GGA-PBEsol gives AlB2-type HfB2 in P6/mmm a B$_0$ of 266 GPa. In experiments on HfB2 (P6/mmm), the bulk modulus is 282 GPa (powder, radial X-ray diffraction under pressure).
DFT-LDA gives TeS3 in R-3c an electronic DOS in a window of about ±0.2 eV centered on the Fermi energy of 0.602 states/eV per atom.